First-principles data

| crystal | space group | system | experimental value | theory | calculated band gap [eV] |
|---|---|---|---|---|---|
| β-GaSe | P63/mmc | - | band gap 2.01 eV (295 K, photoluminescence peak) | PBEsol+D3(BJ) | 0.66 |
| Ba2 O9 Sn3 Sr1 | P-3m1, no. 164 | - | - | hybrid DFT (HSE06) | 2.59 |
| Ge2 Sb2 Te5 | Cm, no. 8 | (010) facet, 6.0 Å film | bulk Ge2 Sb2 Te5 (hexagonal): optical gap 0.5 eV (indirect, r = 2, approximate, Tauc plot) | hybrid DFT (HSE06) | 1.04 |
| Ga2AlP3 | P3m1 | (11-20) surface, 5.7 Å film | - | HSE06@PBE | 1.07 |
| BaCa3Zr4O12 | P-42m | - | - | HSE03 | 5.04 |
| Ga2 In1 P3 | Imm2, no. 44 | (010) facet, 17.7 Å film | - | HSE06@PBE | 1.49 |
| MoW3S4Se4 | - | sheet | - | DFT (PBE) | 1.71 |
| Hf3 S4 Se2 | C2/m, no. 12 | ultrathin sheet, 2 layers | - | PBE+D3(BJ) | 0.74 |